First-principles data

Within PBE, the (110) surface of Ti2TaWN2 (P4mm) (4.3 Å film) is found to have a density of electronic states g(E) within roughly 0.2 eV on either side of the Fermi level of 0.753 states/eV per atom.

Within PET-OMAD-S (machine-learned potential), the (110) surface of zinc-blende InSb (F-43m) (4.6 Å film) is found to have a surface energy per unit area of 0.4 J/m^2.

Within LDA, the anti-CdI2-type dititanium monoxide(10-10) surface (7.7 Å slab) is found to have a density of electronic states g(E) within roughly 0.2 eV on either side of the Fermi level of 1.352 states/eV per atom.

A sheet of 3R-MoS2 (R3m) (1 layer) was studied in PBE0@PBE, where its IP equals 6.4 eV. When MoS2 (2H monolayer, P63/mmc) is measured, the ionisation energy is 6.02 eV (monolayer, UPS).

Within AM05, the (11-20) surface of GaAlB2N4 (P3m1) (7.2 Å film) is found to have an EA of 2.7 eV.

Within PBE, the neutral O vacancy (site 1 of 2) in CdZnSiO<sub>4</sub> (I2<sub>1</sub>2<sub>1</sub>2<sub>1</sub>) (28-atom host supercell, chemical potentials taken from the elemental phases) (remark: doubtful: it includes the strain energy of another functional's geometry) is found to have a formation energy of 4.3 eV.

Within SCAN, the neutral Mg vacancy (site 2 of 2) in Mg<sub>2</sub>SnSiN<sub>4</sub> (I-4) (supercell of 32 atoms) is found to have a net spin magnetization integrated over the cell of 2 μB and a maximum spin magnetic moment on a single atom of 0.357 μB.

Within PBEsol, Zn<sub>3</sub>InAl<sub>6</sub> (P1) (remark: doubtful) is found to have a density of electronic states g(E) within roughly 0.4 eV on either side of the Fermi level of 0.378 states/eV per atom.

A 2D sheet of Sb<sub>2</sub>O<sub>2</sub>BrI (P4mm) (2 layers thick) was studied in HSE06 (remark: doubtful), where its EA equals 5.2 eV.

the wurtzite SiGe(11-20) surface (P6<sub>3</sub>mc) (H-passivated thin film, t = 5.9 Å) was studied in PBEsol, where its EA equals 3.0 eV.

Within rev-vdW-DF2, the LaIrGe<sub>3</sub>(100) surface (I4mm) (11.2 Å slab) is found to have a density of electronic states g(E) within roughly 0.2 eV on either side of the Fermi level of 0.362 states/eV per atom.

Within PBEsol, Cd at the Ga position in GaAl<sub>3</sub>O<sub>6</sub> (R3) (1 in every 4 substituted) is found to have a net spin magnetization integrated over the cell of 0.999 μB and a maximum spin magnetic moment on a single atom of 0.102 μB.